{"compound": "Cd2PSb3Sn2", "space_group": "C2", "system": "Bi on the Cd site, 8.33% Bi", "method": "r2SCAN meta-GGA", "computed largest energy gap near the Fermi level [eV]": 0.325, "computed HOMO-LUMO gap [eV]": 0.000}
{"compound": "NaNbO3", "space_group": "Pmc21", "system": "neutral O vacancy (site 1 of 4), 40-atom cell", "method": "HSE06 hybrid DFT", "remark": "doubtful: a label or description may not fit the structure that was computed", "computed largest energy gap near the Fermi level [eV]": 3.399, "experimental value": "NaNbO3 (Pmc21): optical gap = 3.52 eV (at an unstated temperature, from a diffuse-reflectance Tauc plot, on a powder)"}
{"compound": "orthorhombic O5V2", "space_group": "Pmmn", "method": "HSE06 hybrid DFT", "computed largest energy gap near the Fermi level [eV]": 3.198, "computed HOMO-LUMO gap [eV]": 3.198, "experimental value": "band gap = 2.23 eV"}
{"compound": "wolframite InNbO4", "system": "Cr on the In site, 1 in 4", "method": "vdW-DF2", "computed largest energy gap near the Fermi level [eV]": 1.790, "computed HOMO-LUMO gap [eV]": 1.790}